[DFT (LDA)] AlBNSb in R3m, no. 160: cell volume per atom = 14.2 Å3/atom
[DFT (LDA)] TaW in Pm-3m: cell volume per atom = 16.1 Å3/atom
[optB88-vdW] LiScS2 in R-3m, no. 166, pressure: 4 GPa: cell volume per atom = 16.9 Å3/atom
[DFT-PBEsol] ZnO in F-43m, no. 216, pressure: 8 GPa: cell volume per atom = 11.3 Å3/atom [experiment: ZnO (P63mc) at ambient pressure: volume 11.90 Å³/atom (293 K, diffraction)]
[DFT-PBE] B1 PbTe: cell volume per atom = 35.3 Å3/atom [experiment: volume 33.90 Å³/atom (diffraction)]
[DFT-PBE] NiCu2Al in P2/m, no. 10: cell volume per atom = 12.2 Å3/atom
[DFT (r2SCAN)] ZrWC in P3m1, no. 156: cell volume per atom = 14.4 Å3/atom
[DFT (r2SCAN)] CuAg3Br4 in Pm-3m: cell volume per atom = 23.1 Å3/atom